Relaxed structures from a DFT study of Fe on Al's site in Y3Al5O12 (Ia-3d)

They can include metastable forms and reference structures, such as a clean host or a free molecule. Learned potentials proposed many of the starting structures, and made any amorphous part.

A periodic cell (Al19FeO48Y12, charge -1, atomic moments summing to 3.9 μB), relaxed in r2SCAN with forces of up to 0.24 eV/Å left:
80
Lattice="6.0052 6.0052 -6.0052 6.0052 6.0052 6.0052 6.0052 -6.0052 -6.0052" pbc="T T T"
O 11.628 0.739 -10.056
Al 10.499 0.014 -8.949
O 13.243 2.421 -8.634
O 9.34 1.215 -8.369
Al 12.016 3.002 -7.518
O 8.426 3.384 -7.213
O 7.787 -0.387 -6.608
O 6.738 -4.092 -6.389
O 11.408 1.782 -6.398
O 12.608 4.213 -6.374
Al 9.011 -1.507 -6.005
Al 6.006 0 -6.007
Y 8.998 1.496 -6.002
Al 9.061 4.498 -5.998
Y 15.011 4.498 -6.018
O 6.634 1.771 -5.637
O 10.222 -0.365 -5.41
O 13.774 6.372 -5.37
O 7.944 5.638 -5.294
O 8.423 -2.627 -4.783
O 14.413 2.634 -4.786
O 9.646 3.345 -4.793
Y 6.019 -3.029 -4.522
Al 5.988 2.963 -4.5
Y 12.012 2.992 -4.508
O 6.375 -0.596 -4.217
O 12.382 0.643 -4.245
O 11.616 5.404 -4.226
O 8.645 1.22 -3.604
O 15.389 4.804 -3.589
O 9.381 7.234 -3.588
O 7.212 3.588 -3.388
O 13.226 8.41 -3.368
O 4.791 2.369 -3.343
Al 3.004 -3.002 -3.004
Y 4.513 -0.002 -2.998
Al 7.52 -0.003 -3.008
Y 10.524 -0.01 -2.987
Al 3.004 3.003 -3.004
Al 9.01 3.003 -3.004
Y 7.498 6.014 -3.021
Al 10.498 6.008 -3.001
Y 13.501 6.007 -3.01
O 13.227 3.637 -2.664
O 4.793 -2.405 -2.643
O 10.806 2.416 -2.621
O 8.637 -1.228 -2.421
O 2.628 1.203 -2.42
O 9.374 4.785 -2.404
O 6.401 0.601 -1.783
O 5.637 5.364 -1.764
O 11.642 6.603 -1.791
Y 6.007 3.016 -1.497
Al 12.03 3.043 -1.508
Y 12 9.035 -1.491
O 8.372 2.659 -1.216
O 3.606 3.373 -1.222
O 9.595 8.634 -1.225
O 10.075 0.366 -0.715
O 4.245 -0.368 -0.64
O 7.797 6.372 -0.599
O 11.383 4.235 -0.371
Fe 0.002 0 -0.002
Al 6.006 0 -0.001
Y 3.008 1.507 0.01
Al 8.958 1.507 -0.011
Y 9.02 4.51 -0.008
Al 6.007 6.005 -0.001
Al 9.007 7.514 -0.004
O 5.41 1.792 0.364
O 6.611 4.224 0.39
O 11.281 10.097 0.379
O 10.23 6.393 0.6
O 9.592 2.621 1.204
Al 6.002 3.004 1.51
O 8.678 4.79 2.359
O 4.774 3.585 2.625
Al 7.521 5.991 2.94
Al 3.004 3.003 3.001
O 6.392 5.266 4.048

A periodic cell (Al19FeO48Y12, charge +1, atomic moments summing to 2 μB), relaxed in r2SCAN with forces of up to 0.20 eV/Å left:
80
Lattice="6.0052 6.0052 -6.0052 6.0052 6.0052 6.0052 6.0052 -6.0052 -6.0052" pbc="T T T"
O 11.644 0.587 -10.24
Al 9.008 -3.001 -9.009
Al 10.492 -0.018 -9.006
O 13.221 2.393 -8.645
O 9.384 1.217 -8.415
Al 12.008 2.998 -7.506
O 8.391 3.364 -7.229
O 7.793 -0.358 -6.614
O 6.595 -4.234 -6.375
O 11.405 1.788 -6.369
O 12.616 4.217 -6.378
Al 9.003 -1.493 -6.01
Y 9.011 1.494 -6.009
Al 9.014 4.487 -6.027
Y 14.976 4.499 -6.011
O 6.599 1.797 -5.638
O 10.225 -0.369 -5.401
O 7.777 5.635 -5.419
O 13.805 6.374 -5.413
O 8.401 -2.633 -4.797
O 14.406 2.631 -4.795
O 9.603 3.377 -4.794
Y 6.011 -2.965 -4.498
Al 6.027 2.998 -4.486
Y 12.009 3.006 -4.507
O 6.374 -0.602 -4.219
O 12.381 0.596 -4.212
O 11.65 5.399 -4.221
O 8.636 1.215 -3.613
O 15.378 4.783 -3.625
O 9.378 7.215 -3.616
O 4.791 2.409 -3.379
O 7.23 3.623 -3.366
O 13.224 8.398 -3.381
Y 4.501 0.001 -3.007
Al 7.504 0.003 -3.001
Y 10.501 -0.002 -3.039
Al 9.01 3.003 -3.003
Y 7.525 6.009 -2.969
Al 10.516 6.003 -3.009
Y 13.51 6.005 -3
O 4.792 -2.394 -2.633
O 10.79 2.385 -2.639
O 13.224 3.598 -2.63
O 8.642 -1.21 -2.395
O 2.638 1.224 -2.387
O 9.384 4.792 -2.395
O 6.364 0.605 -1.791
O 5.638 5.414 -1.799
O 11.641 6.613 -1.79
Y 6.008 3 -1.501
Al 11.993 3.008 -1.516
Y 12.011 8.973 -1.519
O 8.415 2.627 -1.214
O 3.613 3.378 -1.215
O 9.618 8.643 -1.21
O 4.21 -0.369 -0.596
O 10.243 0.367 -0.589
O 7.793 6.377 -0.611
O 11.415 4.211 -0.37
Fe 0.002 -0.002 -0.002
Al 6.006 0.001 -0.003
Y 3.035 1.514 -0.001
Al 9.005 1.514 0.018
Y 9.006 4.512 0
Al 6.007 6.006 -0.001
Al 12.011 6.005 -0.003
Al 9.013 7.501 0
O 5.399 1.789 0.366
O 6.611 4.218 0.356
O 11.425 10.238 0.368
O 10.225 6.369 0.606
O 9.628 2.638 1.219
Al 6.008 3.008 1.493
O 8.634 4.791 2.404
O 4.795 3.613 2.631
Al 3.004 3.002 3.001
Al 9.008 3.003 2.999
Al 7.524 6.024 2.996
O 6.376 5.416 4.232

A periodic cell (Al19FeO48Y12, charge +1, atomic moments summing to 3.9 μB), relaxed in r2SCAN:
80
Lattice="6.0052 6.0052 -6.0052 6.0052 6.0052 6.0052 6.0052 -6.0052 -6.0052" pbc="T T T"
O 11.633 0.57 -10.277
Al 10.491 -0.026 -9.003
O 13.213 2.378 -8.655
O 9.389 1.213 -8.419
Al 12.009 2.991 -7.508
O 8.399 3.374 -7.221
O 7.793 -0.367 -6.615
O 6.631 -4.186 -6.377
O 11.412 1.782 -6.368
O 12.618 4.212 -6.382
Al 9.008 -1.498 -6.011
Al 6.006 0 -6.007
Y 9.012 1.497 -6.01
Al 9.045 4.488 -6.012
Y 14.969 4.495 -6.02
O 6.612 1.78 -5.635
O 10.225 -0.368 -5.405
O 7.861 5.635 -5.359
O 13.786 6.376 -5.395
O 8.411 -2.631 -4.792
O 14.402 2.624 -4.789
O 9.625 3.36 -4.791
Y 6.018 -2.945 -4.501
Al 6.018 2.977 -4.49
Y 12.008 3.005 -4.506
O 6.375 -0.608 -4.221
O 12.371 0.59 -4.198
O 11.639 5.397 -4.222
O 8.635 1.213 -3.609
O 15.381 4.782 -3.626
O 9.393 7.231 -3.602
O 4.791 2.393 -3.371
O 7.226 3.615 -3.38
O 13.225 8.403 -3.372
Al 3.004 -3.003 -3.004
Y 4.51 0.004 -2.999
Al 7.501 0 -3.003
Y 10.478 0.006 -3.028
Al 3.004 3.003 -3.004
Al 9.009 3.003 -3.004
Y 7.541 6 -2.98
Al 10.517 6.006 -3.006
Y 13.507 6.002 -3.01
O 4.794 -2.398 -2.637
O 10.792 2.39 -2.629
O 13.227 3.613 -2.638
O 8.625 -1.225 -2.406
O 2.638 1.224 -2.382
O 9.383 4.793 -2.399
O 6.379 0.608 -1.787
O 5.648 5.416 -1.811
O 11.643 6.614 -1.787
Y 6.011 3.001 -1.502
Al 12 3.028 -1.519
Y 12.001 8.95 -1.508
O 8.394 2.646 -1.218
O 3.617 3.382 -1.22
O 9.608 8.637 -1.217
O 4.232 -0.37 -0.614
O 10.157 0.37 -0.65
O 7.794 6.374 -0.604
O 11.406 4.225 -0.373
Fe 0.001 0 -0.002
Al 6.006 0 -0.002
Y 3.049 1.511 0.011
Al 8.973 1.517 0.003
Y 9.006 4.508 0.001
Al 6.007 6.005 -0.001
Al 9.011 7.504 0.003
O 5.4 1.794 0.373
O 6.607 4.224 0.36
O 11.388 10.192 0.368
O 10.225 6.373 0.606
O 9.619 2.631 1.212
Al 6.009 3.014 1.5
O 8.63 4.792 2.411
O 4.805 3.628 2.646
Al 3.004 3.003 3.001
Al 7.529 6.032 2.995
O 6.386 5.435 4.268

A periodic cell (Al19FeO48Y12, charge +3), relaxed in r2SCAN with forces of up to 0.22 eV/Å left:
80
Lattice="6.0052 6.0052 -6.0052 6.0052 6.0052 6.0052 6.0052 -6.0052 -6.0052" pbc="T T T"
O 11.633 0.578 -10.272
Al 10.487 -0.013 -8.992
O 13.223 2.383 -8.63
O 9.391 1.229 -8.403
Al 12.011 2.996 -7.491
O 8.377 3.392 -7.223
O 7.797 -0.348 -6.609
O 6.587 -4.259 -6.371
O 12.622 4.217 -6.367
O 11.408 1.788 -6.349
Al 8.999 -1.491 -6.002
Al 6.01 0.005 -6
Y 9.013 1.501 -6.003
Al 9.026 4.492 -6.012
Y 14.958 4.482 -6.011
Al 12.015 6.01 -5.999
O 6.597 1.807 -5.635
O 10.228 -0.369 -5.389
O 7.748 5.639 -5.418
O 13.819 6.373 -5.414
O 8.394 -2.628 -4.787
O 14.408 2.629 -4.786
O 9.608 3.383 -4.78
Y 6.029 -2.932 -4.471
Al 6.027 2.996 -4.477
Y 12.015 3.016 -4.495
O 6.379 -0.604 -4.211
O 12.384 0.591 -4.192
O 11.661 5.402 -4.214
O 8.634 1.217 -3.608
O 15.393 4.784 -3.631
O 9.384 7.222 -3.617
O 4.793 2.411 -3.373
O 7.235 3.645 -3.375
O 13.229 8.403 -3.377
Y 10.487 -0.005 -3.052
Al 3.008 -2.997 -2.998
Y 4.515 0.008 -2.999
Al 7.501 0.005 -2.986
Al 3.008 3.007 -2.997
Al 9.013 3.007 -2.997
Al 10.522 6.009 -3.008
Y 13.512 6.009 -2.995
Y 7.548 6.022 -2.94
O 4.796 -2.387 -2.618
O 10.79 2.371 -2.616
O 13.236 3.605 -2.618
O 8.643 -1.206 -2.379
O 2.635 1.23 -2.36
O 9.392 4.796 -2.385
O 6.365 0.612 -1.778
O 5.644 5.427 -1.803
O 11.646 6.619 -1.784
Y 6.012 2.999 -1.49
Al 12 3.018 -1.516
Y 12.001 8.948 -1.522
O 8.418 2.633 -1.214
O 3.619 3.388 -1.209
O 9.632 8.646 -1.208
O 4.206 -0.357 -0.579
O 10.277 0.377 -0.578
O 7.798 6.386 -0.604
O 11.429 4.207 -0.359
Fe 0.004 0.005 0.005
Y 3.069 1.538 0.019
Al 9 1.523 0.018
Y 9.011 4.515 0.009
Al 6.011 6.011 0.006
Al 9.028 7.507 0.007
O 5.403 1.796 0.374
O 6.618 4.23 0.356
O 11.44 10.275 0.38
O 10.229 6.364 0.613
O 9.651 2.624 1.228
Al 6.015 3.02 1.495
O 8.637 4.788 2.409
O 4.803 3.631 2.636
Al 3.008 3.008 3.008
Al 7.54 6.029 2.998
O 6.396 5.433 4.278

A periodic cell (Al19FeO48Y12, charge +3, atomic moments summing to 3.8 μB), relaxed in r2SCAN with forces of up to 0.23 eV/Å left:
80
Lattice="6.0052 6.0052 -6.0052 6.0052 6.0052 6.0052 6.0052 -6.0052 -6.0052" pbc="T T T"
O 11.649 0.568 -10.266
Al 10.492 -0.034 -9.003
O 13.218 2.382 -8.647
O 9.399 1.215 -8.415
Al 12.006 2.996 -7.51
O 8.381 3.368 -7.233
O 7.792 -0.365 -6.621
O 6.577 -4.259 -6.369
O 11.401 1.787 -6.369
O 12.617 4.214 -6.382
Al 9.007 -1.497 -6.011
Al 6.006 0 -6.007
Y 9.004 1.497 -6.01
Al 9.016 4.486 -6.042
Y 14.951 4.473 -6.011
O 6.599 1.799 -5.644
O 10.223 -0.364 -5.405
O 7.752 5.641 -5.435
O 13.809 6.367 -5.423
O 8.395 -2.636 -4.801
O 14.392 2.624 -4.787
O 9.601 3.391 -4.792
Y 6.011 -2.932 -4.476
Al 6.04 2.996 -4.492
Y 12.01 3.004 -4.504
O 6.375 -0.6 -4.219
O 12.376 0.592 -4.208
O 11.652 5.392 -4.222
O 8.632 1.22 -3.621
O 15.376 4.78 -3.635
O 9.379 7.213 -3.622
O 4.793 2.412 -3.397
O 7.23 3.634 -3.371
O 13.23 8.387 -3.382
Y 10.478 -0.009 -3.074
Al 3.004 -3.003 -3.004
Y 4.504 -0.004 -3.004
Al 7.502 0.006 -3.002
Al 3.004 3.003 -3.004
Al 9.01 3.003 -3.005
Al 10.516 6 -3.007
Y 13.51 6.01 -3.005
Y 7.543 6.013 -2.933
O 4.789 -2.382 -2.628
O 10.788 2.37 -2.637
O 13.227 3.594 -2.61
O 8.639 -1.207 -2.387
O 2.642 1.226 -2.373
O 9.387 4.785 -2.389
O 6.365 0.615 -1.788
O 5.643 5.414 -1.801
O 11.643 6.607 -1.789
Y 6.01 3.004 -1.502
Al 11.978 3.01 -1.516
Y 12.007 8.937 -1.536
O 8.418 2.614 -1.218
O 3.627 3.382 -1.221
O 9.623 8.642 -1.208
O 4.21 -0.362 -0.586
O 10.266 0.363 -0.574
O 7.795 6.371 -0.603
O 11.419 4.207 -0.364
Fe 0.002 0 -0.002
Al 6.007 0 -0.002
Y 3.067 1.532 0.002
Al 9.003 1.519 0.033
Y 9.015 4.509 -0.001
Al 6.007 6.006 -0.001
Al 9.012 7.503 0.002
O 5.401 1.791 0.374
O 6.617 4.219 0.362
O 11.442 10.264 0.36
O 10.227 6.371 0.612
O 9.638 2.638 1.225
Al 6.012 3.01 1.501
O 8.618 4.79 2.405
O 4.8 3.624 2.637
Al 3.004 3.003 3.001
Al 7.527 6.04 2.994
O 6.371 5.438 4.258

A periodic cell (Al19FeO48Y12, charge -3), relaxed in r2SCAN with forces of up to 0.19 eV/Å left:
80
Lattice="6.0052 6.0052 -6.0052 6.0052 6.0052 6.0052 6.0052 -6.0052 -6.0052" pbc="T T T"
Fe 12.01 0.005 -12.001
O 11.605 0.682 -10.13
Al 10.499 0.009 -8.971
O 13.244 2.419 -8.623
O 9.367 1.225 -8.382
Al 12.022 3.01 -7.511
O 8.439 3.392 -7.216
O 7.789 -0.393 -6.596
O 6.689 -4.13 -6.406
O 11.419 1.783 -6.4
O 12.61 4.226 -6.382
Al 9.015 -1.507 -5.996
Al 6.013 0.006 -5.999
Y 9.011 1.495 -5.991
Al 9.042 4.505 -5.996
Y 15.067 4.533 -6.002
Al 12.019 6.01 -5.999
O 6.628 1.772 -5.612
O 10.235 -0.381 -5.403
O 13.782 6.396 -5.38
O 7.879 5.61 -5.324
O 8.427 -2.615 -4.77
O 14.432 2.629 -4.776
O 9.628 3.373 -4.782
Y 6.009 -3.046 -4.516
Al 6.006 2.981 -4.49
Y 12.017 2.998 -4.511
O 6.396 -0.587 -4.215
O 12.409 0.624 -4.238
O 11.614 5.418 -4.222
O 8.639 1.23 -3.59
O 15.392 4.794 -3.576
O 9.39 7.238 -3.587
O 4.794 2.388 -3.356
O 7.227 3.59 -3.38
O 13.239 8.42 -3.372
Al 3.009 -2.997 -2.996
Y 4.518 0 -2.993
Al 7.527 0 -2.999
Y 10.54 0.007 -2.952
Al 3.007 3.008 -2.996
Al 9.014 3.009 -2.997
Y 7.486 6.01 -3.041
Al 10.502 6.016 -2.995
Y 13.504 6.016 -3.001
Al 9.015 9.014 -2.995
O 4.791 -2.403 -2.621
O 10.8 2.432 -2.617
O 13.23 3.626 -2.642
O 8.636 -1.224 -2.407
O 2.631 1.22 -2.415
O 9.385 4.791 -2.403
O 6.411 0.598 -1.774
O 5.619 5.391 -1.76
O 11.63 6.6 -1.775
Y 6.01 3.017 -1.492
Al 12.02 3.038 -1.505
Y 12.018 9.06 -1.474
O 8.397 2.642 -1.213
O 3.599 3.384 -1.217
O 9.6 8.629 -1.221
O 10.152 0.41 -0.672
O 4.246 -0.374 -0.612
O 7.793 6.39 -0.592
O 11.398 4.243 -0.377
Y 2.958 1.491 0.007
Al 8.988 1.513 0.002
Y 9.015 4.51 0.001
Al 6.009 6.01 0.006
Al 9.01 7.518 0.002
O 5.415 1.79 0.386
O 6.606 4.23 0.404
O 11.335 10.148 0.411
O 10.237 6.405 0.602
O 9.594 2.624 1.223
Al 6.006 3.004 1.518
O 8.656 4.793 2.389
O 4.784 3.595 2.629
Al 7.523 6.007 2.978
O 6.422 5.336 4.143

A periodic cell (Al19FeO48Y12, charge -3, atomic moments summing to 3.8 μB), relaxed in r2SCAN with forces of up to 0.22 eV/Å left:
80
Lattice="6.0052 6.0052 -6.0052 6.0052 6.0052 6.0052 6.0052 -6.0052 -6.0052" pbc="T T T"
O 11.538 0.711 -10.035
Al 9.013 2.994 -9.013
Al 10.469 -0.021 -8.911
O 13.253 2.421 -8.612
O 9.331 1.203 -8.357
Al 12.012 3.005 -7.529
O 8.448 3.377 -7.23
O 7.774 -0.415 -6.606
O 6.788 -3.986 -6.507
O 11.415 1.766 -6.427
O 12.585 4.217 -6.386
Al 9.007 -1.521 -6.004
Y 8.99 1.479 -5.991
Al 9.094 4.467 -6.015
Y 15.095 4.518 -6.036
Fe 6.09 -5.887 -5.932
O 6.634 1.758 -5.623
O 10.224 -0.383 -5.429
O 13.775 6.376 -5.382
O 7.966 5.524 -5.267
O 8.437 -2.603 -4.758
O 14.424 2.628 -4.793
O 9.656 3.328 -4.799
Y 6.063 -3.114 -4.541
Al 5.998 2.945 -4.481
Y 12.012 2.974 -4.528
O 12.399 0.622 -4.255
O 6.373 -0.587 -4.219
O 11.597 5.413 -4.238
O 8.629 1.219 -3.59
O 15.382 4.782 -3.565
O 9.41 7.25 -3.581
O 7.212 3.569 -3.367
O 13.232 8.415 -3.382
O 4.793 2.358 -3.331
Y 7.493 6.071 -3.073
Y 4.512 -0.018 -2.998
Al 7.513 -0.009 -3.008
Y 10.526 -0.024 -2.953
Al 9.002 3.006 -3.009
Al 15.005 2.997 -3.004
Al 10.493 6.009 -3.001
Y 13.49 6.019 -3.025
O 4.79 -2.415 -2.651
O 13.214 3.67 -2.699
O 10.789 2.446 -2.626
O 8.614 -1.231 -2.41
O 2.638 1.209 -2.446
O 9.364 4.791 -2.413
O 6.397 0.6 -1.784
O 5.636 5.349 -1.755
O 11.634 6.582 -1.787
Al 12.003 3.118 -1.551
Y 5.991 3.007 -1.49
Y 11.991 9.087 -1.482
O 8.367 2.669 -1.213
O 3.593 3.362 -1.22
O 9.597 8.611 -1.234
O 4.241 -0.37 -0.654
O 10.104 0.428 -0.71
O 7.796 6.369 -0.596
O 11.346 4.251 -0.373
Al 6.003 -0.003 -0.006
Al 8.954 1.517 -0.012
Y 9.022 4.513 -0.008
Al 6.006 5.997 -0.003
Al 12.006 6.004 0.002
Al 9.005 7.513 -0.008
Y 2.914 1.479 0.059
O 5.421 1.786 0.366
O 6.614 4.219 0.39
O 11.292 10.08 0.429
O 10.227 6.4 0.608
O 9.577 2.622 1.208
Al 6.003 2.997 1.507
O 8.675 4.786 2.358
O 4.781 3.594 2.607
Al 7.531 5.999 2.944
Al 3.011 3.01 3.006
O 6.434 5.32 4.094

A periodic cell (Al19FeO48Y12, charge -2, atomic moments summing to 3.1 μB), relaxed in r2SCAN with forces of up to 0.19 eV/Å left:
80
Lattice="6.0052 6.0052 -6.0052 6.0052 6.0052 6.0052 6.0052 -6.0052 -6.0052" pbc="T T T"
O 11.626 0.713 -10.081
Al 9.017 -2.991 -9.016
Al 10.503 0.012 -8.957
O 13.229 2.404 -8.645
O 9.353 1.218 -8.369
Al 12.013 3.005 -7.526
O 8.449 3.391 -7.213
O 7.788 -0.399 -6.61
O 6.743 -4.073 -6.401
O 11.409 1.783 -6.409
O 12.596 4.216 -6.382
Y 15.075 4.531 -6.065
Al 9.009 -1.516 -6
Al 6.012 0.007 -6.012
Al 12.007 0.006 -6.005
Y 8.998 1.496 -5.997
Al 9.058 4.503 -5.993
Al 12.016 6.004 -6.002
O 6.667 1.755 -5.626
O 10.22 -0.373 -5.417
O 13.767 6.382 -5.355
O 7.924 5.622 -5.293
O 8.414 -2.637 -4.785
O 14.424 2.643 -4.793
O 9.642 3.348 -4.791
Y 6.002 -3.065 -4.526
Al 6.01 2.901 -4.461
Y 12.015 2.993 -4.516
O 12.39 0.661 -4.266
O 6.374 -0.592 -4.218
O 11.613 5.406 -4.226
O 8.65 1.218 -3.591
O 15.389 4.802 -3.561
O 9.373 7.226 -3.603
O 7.222 3.574 -3.369
O 13.233 8.419 -3.362
O 4.808 2.335 -3.301
Al 2.998 -2.994 -2.996
Y 4.532 -0.006 -2.986
Al 7.523 -0.003 -3.009
Al 9.018 2.996 -2.997
Y 7.487 6.006 -3.046
Al 10.496 6.014 -3.002
Y 13.507 6.023 -3.012
Y 10.534 -0.055 -2.931
O 13.226 3.642 -2.67
O 4.79 -2.398 -2.643
O 10.808 2.441 -2.623
O 8.606 -1.247 -2.432
O 2.642 1.22 -2.437
O 9.37 4.791 -2.406
O 6.415 0.599 -1.774
O 5.64 5.367 -1.762
O 11.637 6.592 -1.79
Y 6.007 3.021 -1.479
Al 12.03 3.053 -1.511
Y 11.966 9.126 -1.46
O 8.357 2.687 -1.199
O 3.605 3.366 -1.215
O 9.569 8.609 -1.25
O 10.061 0.468 -0.72
O 4.24 -0.359 -0.638
O 7.799 6.37 -0.596
O 11.374 4.239 -0.366
Fe 11.949 11.895 -0.086
Y 2.96 1.49 -0.004
Al 8.927 1.534 0.01
Y 9.029 4.521 -0.008
Al 9.009 7.52 -0.006
O 5.42 1.793 0.368
O 6.607 4.231 0.405
O 11.23 10.015 0.499
O 10.238 6.409 0.6
O 9.585 2.638 1.217
Al 6.007 3.001 1.522
O 8.704 4.808 2.336
O 4.763 3.578 2.605
Al 7.551 6.024 2.89
Al 2.997 2.996 2.993
O 6.484 5.275 3.998

A periodic cell (Al19FeO48Y12, atomic moments summing to 4.8 μB), relaxed in r2SCAN with forces of up to 0.27 eV/Å left:
80
Lattice="6.0052 6.0052 -6.0052 6.0052 6.0052 6.0052 6.0052 -6.0052 -6.0052" pbc="T T T"
O 11.634 0.662 -10.152
Al 10.499 0.002 -8.976
O 13.233 2.406 -8.638
O 9.361 1.215 -8.388
Al 12.011 2.999 -7.512
O 8.413 3.377 -7.217
O 7.789 -0.379 -6.611
O 6.672 -4.141 -6.382
O 11.408 1.784 -6.383
O 12.613 4.213 -6.375
Al 9.008 -1.503 -6.007
Al 6.006 0 -6.007
Y 9.001 1.499 -6.011
Al 9.043 4.494 -6.006
Y 15.002 4.503 -6.013
O 6.624 1.775 -5.639
O 10.22 -0.366 -5.405
O 13.786 6.374 -5.39
O 7.87 5.63 -5.341
O 8.411 -2.63 -4.786
O 14.414 2.637 -4.792
O 9.632 3.356 -4.793
Y 6.009 -2.992 -4.502
Al 6.005 2.969 -4.495
Y 12.013 2.993 -4.504
O 6.373 -0.602 -4.216
O 12.384 0.619 -4.233
O 11.633 5.4 -4.224
O 8.643 1.214 -3.605
O 15.389 4.794 -3.603
O 9.38 7.225 -3.601
O 4.793 2.381 -3.358
O 7.218 3.6 -3.379
O 13.228 8.403 -3.375
Al 3.004 -3.002 -3.005
Y 4.501 0.002 -2.997
Al 7.51 0 -3.002
Y 10.517 -0.008 -3.018
Al 3.004 3.003 -3.004
Al 9.01 3.003 -3.004
Y 7.504 6.012 -2.99
Al 10.508 6.005 -3.006
Y 13.513 6.004 -3.012
O 4.791 -2.398 -2.635
O 10.8 2.404 -2.628
O 13.226 3.626 -2.649
O 8.638 -1.22 -2.408
O 2.629 1.213 -2.405
O 9.376 4.791 -2.403
O 6.384 0.605 -1.785
O 5.635 5.388 -1.776
O 11.643 6.608 -1.793
Y 6.006 3.014 -1.501
Al 12.012 3.037 -1.512
Y 12.009 8.998 -1.511
O 8.386 2.648 -1.216
O 3.605 3.37 -1.216
O 9.607 8.636 -1.222
O 10.148 0.375 -0.668
O 4.233 -0.369 -0.619
O 7.798 6.373 -0.603
O 11.394 4.231 -0.37
Fe 0.002 0 -0.002
Al 6.006 0 -0.001
Y 3.017 1.502 0.005
Al 8.976 1.511 -0.003
Y 9.017 4.506 0.001
Al 6.007 6.006 -0.001
Al 9.011 7.511 -0.002
O 5.405 1.792 0.366
O 6.611 4.222 0.375
O 11.347 10.146 0.373
O 10.229 6.386 0.603
O 9.605 2.628 1.209
Al 6.008 3.006 1.503
O 8.658 4.79 2.378
O 4.785 3.6 2.627
Al 3.004 3.002 3.001
Al 7.521 6.003 2.967
O 6.386 5.343 4.143

A periodic cell (Al19FeO48Y12, charge +2, atomic moments summing to 2.9 μB), relaxed in r2SCAN with forces of up to 0.23 eV/Å left:
80
Lattice="6.0052 6.0052 -6.0052 6.0052 6.0052 6.0052 6.0052 -6.0052 -6.0052" pbc="T T T"
O 11.649 0.57 -10.266
Al 10.487 -0.029 -9.001
O 13.217 2.387 -8.644
O 9.391 1.216 -8.422
Al 12.004 2.993 -7.5
O 8.376 3.369 -7.234
O 7.791 -0.352 -6.617
O 6.575 -4.258 -6.372
O 11.404 1.786 -6.359
O 12.614 4.215 -6.377
Al 8.999 -1.49 -6.013
Y 9.01 1.501 -6.014
Al 9.017 4.48 -6.037
Y 14.939 4.473 -6.01
O 6.591 1.803 -5.642
O 10.222 -0.367 -5.404
O 7.754 5.642 -5.436
O 13.814 6.371 -5.424
O 8.392 -2.634 -4.801
O 14.399 2.623 -4.793
O 9.598 3.384 -4.793
Y 6.008 -2.926 -4.478
Al 6.036 2.994 -4.482
Y 12.006 3.008 -4.501
O 6.375 -0.602 -4.217
O 12.377 0.586 -4.204
O 11.657 5.398 -4.222
O 8.629 1.216 -3.621
O 15.38 4.78 -3.637
O 9.377 7.213 -3.622
O 4.791 2.415 -3.386
O 7.234 3.636 -3.371
O 13.226 8.392 -3.386
Y 10.477 -0.003 -3.081
Y 4.502 0.007 -3.008
Al 7.499 0.007 -2.996
Al 3.003 3.003 -3.004
Al 9.009 3.003 -3.005
Al 10.518 5.999 -3.014
Y 13.511 5.999 -3.002
Y 7.543 6.008 -2.928
O 4.792 -2.386 -2.626
O 10.784 2.369 -2.638
O 13.227 3.592 -2.622
O 8.64 -1.206 -2.388
O 2.637 1.228 -2.372
O 9.389 4.79 -2.389
O 6.359 0.608 -1.788
O 5.642 5.422 -1.805
O 11.641 6.609 -1.792
Y 6.012 3.001 -1.505
Al 11.981 3.013 -1.527
Y 12.01 8.932 -1.536
O 8.419 2.62 -1.217
O 3.619 3.385 -1.216
O 9.626 8.641 -1.208
O 4.204 -0.366 -0.587
O 10.265 0.363 -0.573
O 7.796 6.375 -0.605
O 11.427 4.204 -0.368
Fe 0.002 0.001 -0.002
Al 6.006 0.001 -0.002
Y 3.079 1.533 0.001
Al 9.001 1.525 0.027
Y 9.007 4.505 0.003
Al 6.006 6.006 -0.002
Al 12.011 6.006 -0.002
Al 9.019 7.498 0.004
O 5.403 1.792 0.366
O 6.614 4.221 0.35
O 11.443 10.264 0.362
O 10.226 6.359 0.607
O 9.642 2.637 1.224
Al 6.013 3.013 1.49
O 8.627 4.79 2.411
O 4.8 3.621 2.633
Al 3.004 3.003 3
Al 9.008 3.003 3
Al 7.532 6.035 2.992
O 6.37 5.436 4.257
